| Compound | Space group | Case | Method | Result | experimental value |
|---|---|---|---|---|---|
| Ti$_{2}$PSb | P6$_{3}$/mmc, No. 194 | +2% strain along [11$\bar{2}$0], no Poisson relaxation | r²SCAN | density of states within about 0.2 eV of the Fermi energy 0.378 states/eV per atom; energy relative to the unstrained structure 3.960 meV atom⁻¹; uniaxial stress (tension positive) 3.720 GPa | - |
| Hf2TaSe4Te2 | C2/m | +1.5% shear strain between [010] and [001] | rev-vdW-DF2 | density of states within about 0.2 eV of the Fermi energy 0.402 states/eV per atom; energy relative to the unstrained structure 0.570 meV atom⁻¹; shearing stress (τ) 0.478 GPa | - |
| Ga$_{5}$CoLu | P4/mmm, No. 123 | - | r²SCAN | density of states within about 0.2 eV of the Fermi energy 0.256 states/eV per atom | - |
| Heusler AlCo$_{2}$Nb | Fm$\bar{3}$m, No. 225 | under 2 GPa | GAM | density of states within about 0.2 eV of the Fermi energy 0.253 states/eV per atom; ⟨v$_{F}$⟩ 3.580 10⁵ m/s; electron spin polarization in an energy window around E$_{F}$ 93.94 %; largest local spin magnetic moment μ$_{spin}$ 1.145 μB | AlCo2Nb (Fm-3m) at ambient pressure: ordered moment = 0.67 μB (for Co) |
| Au$_{3}$Y$_{2}$Si | Pmm2, No. 25 | - | HSE06 | density of states within about 0.2 eV of the Fermi energy 0.318 states/eV per atom | - |
| CdAg$_{2}$Mg | P4/mmm, No. 123 | - | HSE06 | density of states within about 0.2 eV of the Fermi energy 0.264 states/eV per atom | - |
| HfGe2 | Cmcm | - | r²SCAN | density of states within about 0.2 eV of the Fermi energy 0.279 states/eV per atom | - |
| SnGe$_{5}$Pb$_{2}$ | Pmm2, No. 25 | -2.25% uniaxial deformation along [001] | r²SCAN | density of states within about 0.2 eV of the Fermi energy 0.111 states/eV per atom; energy relative to the unstrained structure 2.534 meV atom⁻¹; uniaxial stress (tension positive) -1.226 GPa | - |
| Ni$_{5}$Fe | P4/mmm, No. 123 | - | AM05 | density of states within about 0.2 eV of the Fermi energy 1.312 states/eV per atom; electron spin polarization in an energy window around E$_{F}$ -72.59 %; largest local spin magnetic moment μ$_{spin}$ 2.552 μB | - |
| GeSe | P6$_{3}$/mmc, No. 194 | under 0.5 GPa | PBEsol | density of states within about 0.2 eV of the Fermi energy 0.170 states/eV per atom; ⟨v$_{F}$⟩ 6.943 10⁵ m/s | - |
| tetragonal rutile VO$_{2}$ | - | - | optB86b-vdW | density of states within about 0.2 eV of the Fermi energy 0.520 states/eV per atom; electron spin polarization in an energy window around E$_{F}$ 91.28 %; largest local spin magnetic moment μ$_{spin}$ 1.023 μB | - |
| Y2RuZnC | P4/mmm | +2% biaxial strain in the (100) plane, other dimensions held | PBEsol | density of states within about 0.2 eV of the Fermi energy 0.323 states/eV per atom; energy relative to the unstrained structure 15.87 meV atom⁻¹; average in-plane stress (tensile positive) 6.558 GPa | - |